DFT-PBEsol run on Au3 I1 N1 Rb1 (No. 156) finished: V/N = 28.3 A^3/atom
PBE+D3(BJ) run on Al2B4N5P (P3m1) finished: unit cell dimension a = 2.650 angstrom, c = 18.38 angstrom, density = 2.945 g/cm3, avg. NN distance rNN = 1.706 angstrom
DFT-PBEsol run on S2 Se2 Sn1 Ti1, freestanding sheet finished: unit cell dimension a = 3.526 angstrom, cell parameter along the b axis = 6.399 angstrom, avg. NN distance rNN = 2.494 angstrom, thickness d from the bottommost to the topmost atom = 3.022 angstrom
DFT-PBEsol run on Nb1 O4 V1 (No. 109) finished: near-Fermi-level density of states (DOS, window half-width ≈ 0.4 eV) = 0.407 states/eV per atom, spin polarization around the Fermi energy = 75.53 %, maximum spin magnetic moment on a single atom = 1.285 Bohr magnetons
DFT-PBE run on Ge1 Os4 Si3 (No. 146) finished: computed minimum direct band gap = 0.573 eV
MACE-MPA-0 (machine-learned potential) run on Ge1 Si1 Sn2 (No. 115), +1% (001) biaxial strain (remark: without LO-TO splitting) finished: ω_max(Γ) = 292 cm-1
rev-vdW-DF2 run on Cu1 H4 P1 (No. 65) finished: V/N = 8.2 A^3/atom
MACE-MPA-0 (machine-learned potential) run on HfSiO4 (hafnium orthosilicate) (No. 69), -1.2% (100) biaxial strain finished: V/N = 23.7 A^3/atom [lab value: unstrained HfSiO4 (I41/amd): volume = 10.73 Å³/atom (diffraction)]